Calculated properties

formula; space group; functional; volume [Å³ per atom]; measured
CaLa2Si2; P4/mbm, no. 127; r²SCAN; 27.7; -
NbP2Se8; P-4n2; r2SCAN+rVV10; 28.1; -
DyZnIn; P63/mmc, no. 194; r²SCAN; 22.4; -
Mg3ZrCu4; R-3m, no. 166; r²SCAN; 15.8; -
Sr2Cu2Ga3; C2/m, no. 12; r²SCAN; 21.1; -
Na3Zn4F12; Im-3, no. 204; r²SCAN; 12.2; -
Sc4MgPdCu2; R-3m, no. 166; r²SCAN; 18.6; -
PtZn2In; P63/mmc, no. 194; r²SCAN; 17.4; -
HgNiPaSe3; P-1, no. 2; r2SCAN+rVV10; 28.1; -
CeAu2In; Fm-3m, no. 225; r²SCAN; 22.6; volume 22.28 Å³/atom (diffraction)
K2Ca3Cl8; C2/m, no. 12; r2SCAN+rVV10; 30.8; -
KCeNiS3; Cmcm, no. 63; r²SCAN; 24.2; -